First-principles data

[LDA] B-doped rocksalt AlN with 16.7% of the cation sites substituted, stress-free, one quasi-random Al40B8N48 cell (remark: not checked against measurements): a-axis length = 4.015 Å
[r2SCAN] YCo2B2 [I4/mmm]: unit cell dimension a = 3.531 Å, c-axis lattice parameter = 9.423 Å [measured: a = 3.562, c = 9.346 Å (body-centred tetragonal, polycrystal, XRD Rietveld refinement)]
[r2SCAN] Mg-substituted polar orthorhombic Hf0.5Zr0.5O2 with Mg on 3.12% of cation sites and 1.56% of the O sites vacant to compensate it, (111) film at 0% biaxial strain, one quasi-random Zr16Hf15MgO63 cell (remark: not checked against measurements): a-axis length = 5.259 Å, b-axis lattice parameter = 5.057 Å, c-axis lattice parameter = 5.087 Å
[RPBE] NiCuSb2 [No. 164]: unit cell dimension a = 4.1433 Å, c-axis lattice parameter = 5.2064 Å [measured: a = 4.057, c = 5.134 Å (300 K, synchrotron powder XRD)]
[r²SCAN+rVV10] layered hexagonal (held flat) ZnO, clamped to the wurtzite phase's (0001) plane at -1% biaxial strain (remark: not checked against measurements): a-axis length = 3.193 Å, c-axis lattice parameter = 4.905 Å
[r2SCAN] wurtzite Al0.67Sc0.33N co-doped with Mg (8.33% of cation sites) and Si (8.33% of cation sites), stress-free, one quasi-random Al24Sc16Si4Mg4N48 cell (remark: not checked against measurements): a-axis length = 3.272 Å, c-axis lattice parameter = 5.018 Å
[PBEsol] B1 MgO with 2 substitutional Be on the Mg sublattice per 16-formula-unit supercell, one quasi-random cell, (001) film at -2% biaxial strain, space group P1, pseudocubic axes a ≤ b (remark: not checked against measurements): unit-cell dimension a = 4.101 Å, unit cell parameter b = 4.115 Å, c-axis lattice constant = 4.241 Å, cell volume divided by the number of formula units = 17.89 Å³, maximum deviation of the cell angles from 90° = 0.5 degrees
[r²SCAN+rVV10] polar Pca2₁ phase of ZrO2 with 6.25 cat.% Y and 6.25 cat.% Nb, (001) film at +2% biaxial strain, one quasi-random Zr28Y2Nb2O64 cell (remark: not checked against measurements): a-axis length = 5.381 Å, b-axis lattice parameter = 5.170 Å, c-axis lattice parameter = 5.036 Å
[r²SCAN+rVV10] wurtzite GaN co-doped with Mg (16.7% of cation sites) and Hf (16.7% of cation sites), (0001) film at +2% biaxial strain, one quasi-random Ga32Mg8Hf8N48 cell (remark: not checked against measurements): a-axis length = 3.344 Å, c-axis lattice parameter = 5.111 Å
[r²SCAN+rVV10] layered hexagonal (held flat) AlN with Gd on 16.7% of the cation sites, clamped to the wurtzite phase's (0001) plane at -3% biaxial strain, one quasi-random Al40Gd8N48 cell (remark: not checked against measurements): a-axis length = 3.131 Å, c-axis lattice parameter = 5.745 Å
[PBEsol] zinc blende GaN co-doped with 8.33% Zn and 4.17% Nb on the cation sites, stress-free, one quasi-random Ga42Zn4Nb2N48 cell (remark: not checked against measurements): a-axis length = 4.521 Å
[PBEsol] AlN:Mg,Ta (16.7 and 8.33 cat%, respectively), layered hexagonal structure with the layers fixed flat, clamped to the wurtzite phase's (0001) plane at -3% biaxial strain, one quasi-random Al36Mg8Ta4N48 cell (remark: not checked against measurements): a-axis length = 3.093 Å, c-axis lattice parameter = 4.614 Å
[r²SCAN+rVV10] polar Pca2₁ phase of HfO2 with 12.5 cat.% Lu and 12.5 cat.% Nb, stress-free, one quasi-random Hf24Lu4Nb4O64 cell (remark: not checked against measurements): a-axis length = 5.239 Å, b-axis lattice parameter = 5.024 Å, c-axis lattice parameter = 5.055 Å
[r2SCAN] LiMgPdSb [No. 216] (remark: the lattice has imaginary phonons at 295 K in one or more functionals): unit cell dimension a = 6.503 Å
[r2SCAN] zb-AlN:Sc with Sc on 8.33% of cation sites, stress-free, one quasi-random Al44Sc4N48 cell: a-axis length = 4.412 Å
[r2SCAN] cubic rocksalt (B1) AlN with lithium and vanadium substituting 16.7% and 16.7% of the cations, respectively, stress-free, one quasi-random Al32Li8V8N48 cell (remark: not checked against measurements): a-axis length = 4.071 Å
[r2SCAN] wurtzite aluminum nitride [No. 186]: unit cell dimension a = 3.105 Å, c-axis lattice parameter = 4.976 Å [measured: a = 3.111, c = 4.978 Å]
[LDA] layered hexagonal (held flat) GaN with Ca on 25% of the cation sites and Ti on 25% of the cation sites, stress-free, one quasi-random Ga24Ca12Ti12N48 cell (remark: not checked against measurements): a-axis length = 3.501 Å, c-axis lattice parameter = 4.508 Å
[LDA] rock salt AlN with Ca on 12.5% of the cation sites and Ge on 12.5% of the cation sites, stress-free, one quasi-random Al36Ca6Ge6N48 cell (remark: not checked against measurements): a-axis length = 4.141 Å
[PBEsol] perovskite SrTiO3 with 1 Ba for Sr in 4 formula units, (001) film at +3% biaxial strain, space group Pm, pseudocubic axes a ≤ b (remark: not checked against measurements; for one orientation of the dopants): unit-cell dimension a = 4.035 Å, unit cell parameter b = 4.035 Å, c-axis lattice constant = 3.831 Å, cell volume divided by the number of formula units = 62.39 Å³, mean bridging-anion bond angle between neighbouring octahedra = 169.2 degrees
[PBEsol] layered hexagonal phase of AlN with a scandium cation fraction of 41.7%, constrained to stay flat, clamped to the wurtzite phase's (0001) plane at +2% biaxial strain, one quasi-random Al28Sc20N48 cell (remark: not checked against measurements): a-axis length = 3.385 Å, c-axis lattice parameter = 4.377 Å
[r2SCAN] wurtzite GaN co-doped with Mg (12.5% of cation sites) and Zr (12.5% of cation sites), stress-free, one quasi-random Ga36Mg6Zr6N48 cell (remark: not checked against measurements): a-axis length = 3.269 Å, c-axis lattice parameter = 5.209 Å
[r2SCAN] ScCu2Si2 [No. 139]: unit cell dimension a = 3.802 Å, c-axis lattice parameter = 10.016 Å
[LDA] Al-substituted anatase TiO2 with 2 Al on the Ti sublattice and 1 vacancy on the O sublattice per 12 f.u., one quasi-random cell, stress-free, space group P1, the ideal anatase cell's axes a ≤ b (remark: not checked against measurements): unit-cell dimension a = 3.680 Å, unit cell parameter b = 3.795 Å, c-axis lattice constant = 9.529 Å, cell volume divided by the number of formula units = 33.27 Å³, maximum deviation of the cell angles from 90° = 0.5 degrees